Compound & Space group & Case & Method & Remark & Result & experiment \\
\hline
AlB2-type HoB2 & - & ε_biax = -1% in the (0001) plane & DFT (PBE) & - & net moment 1.25 μB per atom & unstrained HoB2 (P6/mmm): saturation moment per atom = 3.003 μB (single crystal, 2 K, SQUID magnetization at 5 T along the easy axis) \\
FeSi-type RuSi & P213 & under 4.5 GPa & DFT (PBE) & - & lattice constant a 4.703 Å; density 8.250 g/cm³; mean distance to the nearest neighbour 2.385 Å; shortest distance from Ru to another atom 2.385 Å & RuSi (FeSi type (B20), P213) at ambient pressure: a = 4.73 Å; RuSi (FeSi type, P213) at ambient pressure: density = 8.25 g/cm³ \\
Mo & - & - & SevenNet-0 (machine-learned potential) & - & bulk modulus 252 GPa & bulk modulus = 263 GPa (bcc, polycrystal) \\
delafossite PtCoO2 & - & - & r2SCAN meta-GGA & doubtful & density of states within about 0.2 eV of the Fermi level 0.125 states/eV per atom & - \\